{"compound": "ZrRh3B2", "space_group": "P6/mmm", "method": "PBE", "volume [Å3/atom]": 12.7}
{"compound": "Li5Mn3F12", "space_group": "No. 1", "method": "r²SCAN+U", "D_calc [g/cm^3]": 3.33, "decomposition energy (negative if stable) [meV atom⁻¹]": 36}
{"compound": "Fr2CsTe2", "space_group": "R-3m", "method": "r²SCAN+rVV10", "volume [Å3/atom]": 51.7}
{"compound": "MoAl6", "space_group": "No. 63", "method": "r2SCAN", "theoretical bandgap energy [eV]": 0.00}
{"compound": "Sr4Ta2O9", "space_group": "No. 150", "method": "HSE06", "magnetic moment [Bohr magnetons per atom]": 0.00}
{"compound": "La2AlGe2", "space_group": "No. 71", "method": "r2SCAN", "magnetic moment [Bohr magnetons per atom]": 0.12}
{"compound": "WOs", "space_group": "P4/mmm", "method": "r2SCAN", "D_calc [g/cm^3]": 20.72, "decomposition energy (negative if stable) [meV atom⁻¹]": 131, "energy of cohesion [eV/atom]": 7.94, "total density of states (TDOS) at EF [per eV per atom]": 0.84}
{"compound": "BaGaSnH", "space_group": "P3m1", "method": "PBE", "volume [Å3/atom]": 24.7}
{"compound": "NaV2O5", "space_group": "C2/m", "method": "r²SCAN+U", "ΔHf [eV/atom]": -2.38}
{"compound": "antifluorite Rb2Te", "method": "r²SCAN+rVV10", "D_calc [g/cm^3]": 3.26, "decomposition energy (negative if stable) [meV atom⁻¹]": 8, "energy of cohesion [eV/atom]": 2.58, "measured": "Rb2Te (phase not stated): density = 3.62 g/cm³ (pycnometric)"}
{"compound": "Ca2MgF6", "space_group": "No. 71", "method": "r²SCAN+rVV10", "volume [Å3/atom]": 12.1}
{"compound": "Be2(BH4)F3", "space_group": "No. 14", "method": "r²SCAN+rVV10", "ΔHf [eV/atom]": -1.63}
{"compound": "Cs2CdTiTe4", "space_group": "I-42m", "method": "r2SCAN", "ΔHf [eV/atom]": -0.97}
{"compound": "patrónite (VS4)", "method": "r2SCAN", "D_calc [g/cm^3]": 2.62, "decomposition energy (negative if stable) [meV atom⁻¹]": -34, "energy of cohesion [eV/atom]": 3.96, "measured": "density = 2.83 g/cm³ (patronite, calculated from X-ray cell)"}
{"compound": "Na3SbO4", "space_group": "No. 13", "method": "r2SCAN", "D_calc [g/cm^3]": 4.36, "decomposition energy (negative if stable) [meV atom⁻¹]": -101, "energy of cohesion [eV/atom]": 3.97}
{"compound": "Hg2CdSe2Cl2", "space_group": "Ibam", "system": "no spin", "method": "PBE", "volume [Å3/atom]": 31.0}
{"compound": "Cs2HgPdCl6", "space_group": "I4/mmm", "method": "PBE", "D_calc [g/cm^3]": 4.05, "decomposition energy (negative if stable) [meV atom⁻¹]": 2, "energy of cohesion [eV/atom]": 2.61}
{"compound": "BP", "space_group": "P-3m1", "method": "r2SCAN", "G [GPa]": 148.7, "Young's modulus E [GPa]": 344, "measured": "BP (F-43m): shear modulus = 157 GPa (polycrystal, derived from nanoindentation modulus and X-ray bulk modulus), Young's modulus = 324 GPa"}
{"compound": "Cs4AgAu3", "space_group": "No. 123", "method": "r2SCAN", "ΔHf [eV/atom]": -0.24}
{"compound": "Rb2NaGdCl6", "space_group": "No. 128", "method": "r²SCAN+rVV10", "remark": "the magnetic order is undecided", "maximum local moment m_max [μB]": 6.94, "μ0M [T]": 0.28, "lowest energy among non-FM spin configurations, referenced to FM [meV per magnetic atom]": 0.0}
{"compound": "BaRuSi", "space_group": "No. 129", "method": "PBE", "volume [Å3/atom]": 29.3}
{"compound": "ThZr2H7", "space_group": "No. 109", "method": "r2SCAN", "ΔHf [eV/atom]": -0.57}
{"compound": "Cs4HgAs2", "space_group": "R-3m", "method": "PBE", "ΔHf [eV/atom]": -0.45}
{"compound": "SrPdPb2Bi", "space_group": "No. 107", "method": "r2SCAN", "D_calc [g/cm^3]": 9.11, "energy of cohesion [eV/atom]": 3.23, "total density of states (TDOS) at EF [per eV per atom]": 0.285}